Computed values

formula	space group	case	functional	remark	result	measured
magnesium copper scandium sulfide (Mg₂CuScS₄)	I4̄2m	-	HSE06	-	calculated E_gap 3.23 eV	-
Mg₄IrPtAl₂ intermetallic	P6̄m2	+1% biaxial strain in the (0001) plane	HSEsol	-	electronic DOS in a window of about ±0.2 eV centered on the Fermi energy 0.352 states/eV per atom	-
TaNbRu₂Cu₄ intermetallic	Pmm2	-	vdW-DF-C09	-	electronic DOS in a window of about ±0.2 eV centered on the Fermi energy 0.679 states/eV per atom	-
monobromosilane	Cmc2₁	-	MACE-MPA-0+D3(BJ) (machine-learned potential)	without LO-TO splitting	top zone-centre optical mode 2197 1/cm	-
Zn8S5Se2Te	P3m1	+1.5% biaxial strain in the (0001) plane	TASK	-	median of the energy distribution of optical transitions 7.229 eV	-
AgCo₄ intermetallic	I4/m	-	r2SCAN	-	net spin moment 1.46 μ_B/atom	-
C₂GePb₂Sn	I4̄m2	-	LDA	-	electronic DOS in a window of about ±0.2 eV centered on the Fermi energy 0.403 states/eV per atom	-
Ti3Ga2	P4/mbm	-	LDA	-	electronic DOS in a window of about ±0.2 eV centered on the Fermi energy 1.218 states/eV per atom; GH 65.32 GPa; Young's modulus E in the Hill approximation 169.4 GPa; c11 242.6 GPa; c12 64.18 GPa; c13 126.9 GPa	-
Br₂H₂OSZr₂	Pm	+1.2% shear strain between [100] and [010]	DD-r²SCANH	-	lowest photon energy hν with α ≥ 10 μm⁻¹ 4.014 eV; reflectance at 589 nm 18.02 %; 589 nm refractive index 2.475; k at 589 nm 0.000; 193 nm refractive index 2.686; k at 193 nm 1.557	-
yttrium nickel silicide (Y₂Ni₅Si₂)	P4/mmm	-	r2SCAN	-	E_form -0.57 eV/atom	-
Ta5VPt2	P-4m2	no spin	TM	-	calculated E_gap 0.00 eV	-
CoPt₂Ni₉ intermetallic	P4/mmm	+0.8% uniaxial strain along [100]	EAM (force field)	-	elastic strain energy 0.267 meV/atom; tension-positive uniaxial stress 0.961 GPa	-
YHf₂Al₄ intermetallic	I4/mmm	-	rSCAN	doubtful: the average over energy may be far from the value at the Fermi level itself, and can even change the other way	electronic DOS in a window of about ±0.2 eV centered on the Fermi energy 0.702 states/eV per atom	-
Se₂TeZn₃	P31m	-	GLLB-SC	-	calculated min. direct gap 1.633 eV	-
niobium molybdenum chromium nitride (NbMo₂CrN₂)	P4mm	+3% biaxial strain in the (001) plane	PBEsol	-	strain perpendicular to the (001) plane -1.806 %	-
KScRu2O6	P4/mmm	-	AM05	-	electronic DOS in a window of about ±0.2 eV centered on the Fermi energy 0.590 states/eV per atom	-
Hg2ZnSTe2	I-4m2	-	PBEsol	-	GH 16.68 GPa; Young's modulus E in the Hill approximation 44.98 GPa; c11 78.00 GPa; c12 28.45 GPa; c13 42.42 GPa; c33 63.36 GPa	-
molybdenum iron iridium germanide (MoFeIrGe)	F4̄3m	-	PBEsol	not the ground state	electronic DOS in a window of about ±0.2 eV centered on the Fermi energy 1.091 states/eV per atom; mean Fermi speed 2.181 10⁵ m/s; DOS spin polarization near EF -16.46 %; GH 78.51 GPa; Young's modulus E in the Hill approximation 212.3 GPa; c11 326.7 GPa	-
platinum gallium arsenide (Pt₅GaAs)	P4/mmm	+1.5% shear strain between [100] and [001]	PET-OMat-S (machine-learned potential)	-	elastic strain energy 0.738 meV/atom; τ 0.963 GPa	-
Ga₂SSeTe	Cc	+1.5% shear strain between [010] and [001]	PET-MAD-S 1.6 (machine-learned potential)	-	elastic strain energy 0.457 meV/atom; τ 0.343 GPa	-
AsBGaP	Pmm2	-	evGW0@r²SCAN	-	calculated E_gap 0.99 eV	-
C₆H₇NO₃	P2₁/m	at 3 GPa	r²SCAN+D3(BJ)	without LO-TO splitting	top zone-centre optical mode 3278 1/cm	-
γ′-trinickel aluminide	-	-	PBEsol	-	compression modulus 202 GPa	bulk modulus = 171 GPa
GaInSSe	R3m	+1.6% biaxial strain in the (0001) plane, other dimensions held	HSE06+D3	-	calculated min. direct gap 1.309 eV; elastic strain energy 4.078 meV/atom; mean in-plane normal stress in the tension-positive convention 1.639 GPa	-